Calculated properties

- RuPtW₂ (space group Amm2): PBEsol room-temperature resistivity 44.3 micro-ohm cm
- Al₃Ni₂Ta (space group P4/mmm): r2SCAN room-temperature resistivity 13.5 micro-ohm cm
- TiTaGeSi₃ (space group C2): PBEsol room-temperature resistivity 12.5 micro-ohm cm
- VWPd2 (space group Cmmm): PBEsol room-temperature resistivity 18.0 micro-ohm cm
- Al₂Zn₂MgCa (space group P3̄m1): PBEsol room-temperature resistivity 17.7 micro-ohm cm
- W₂NbTaC₂ (space group P3m1): r2SCAN room-temperature resistivity 12.3 micro-ohm cm
- PtIrSr₂N₂ (space group Pmmm): r2SCAN room-temperature resistivity 4.2 micro-ohm cm
- GaCoZnSc (space group F4̄3m): r2SCAN room-temperature resistivity 52.6 micro-ohm cm
- InAuPd₂ (space group P4/mmm): PBEsol room-temperature resistivity 9.1 micro-ohm cm
- VW (space group Fd3̄m): r2SCAN room-temperature resistivity 8.9 micro-ohm cm
- InCuPtHf (space group F4̄3m): r2SCAN room-temperature resistivity 47.1 micro-ohm cm
- Zn₂Ru₄HfGe (space group P4/mmm): PBEsol room-temperature resistivity 21.2 micro-ohm cm
- Ga₅CuSc₃ (space group P6̄2m): r2SCAN room-temperature resistivity 43.2 micro-ohm cm
- Al₃RhY₃Ge₂ (space group P6̄2m): r2SCAN room-temperature resistivity 42.8 micro-ohm cm
- Cu₅Zn (space group P4/mmm): r2SCAN room-temperature resistivity 2.7 micro-ohm cm
- Zr₄CN₂O (space group P2/m): r2SCAN room-temperature resistivity 21.2 micro-ohm cm
- SnZnRh (space group F4̄3m), cell parameters taken from AgZnSn: r2SCAN room-temperature resistivity 16.6 micro-ohm cm
- MoVC (space group P21/m): PBEsol room-temperature resistivity 12.9 micro-ohm cm
- Y2Sc (space group Cmcm), on the lattice of La2Sc: r2SCAN (remark: doubtful) room-temperature resistivity 109.9 micro-ohm cm
- GaIr₃Y₂ (space group R3̄m): PBEsol room-temperature resistivity 34.7 micro-ohm cm
- fcc Pt: PBEsol room-temperature resistivity 7.8 micro-ohm cm [experiment: resistivity 10.5 μΩ cm (polycrystal, 293 K, handbook value)]
- Sc3GaO (space group Pmmm): PBEsol room-temperature resistivity 30.3 micro-ohm cm
- GaNiV (space group I4mm): r2SCAN room-temperature resistivity 22.7 micro-ohm cm
- AuHfTi (space group P4/nmm): r2SCAN room-temperature resistivity 77.5 micro-ohm cm